DFT results

PdPb₂(101) (#140), 11.3 Å thin film
functional: DFT-PBEsol
computed energy gap: 0.00 eV
measured: bulk PdPb2 (I4/mcm): band gap = 0 eV (a metal, no gap)